Computed values

DFT-r2SCAN run on TaNbO5 (Pm) finished: calculated E_gap = 2.15 eV
GW (G0W0@PBE) run on GeSi7 (I-42m) finished: calculated E_gap = 1.01 eV
DFT-PBE run on Sn₂ZnHgO₆ (R3, no. 146), +1.2% biaxial strain parallel to (0001) finished: calculated E_gap = 0.46 eV
DFT-PBEsol run on gamma-TaNO finished: calculated E_gap = 2.19 eV [measured: band gap 2.03 eV (powder, optical)]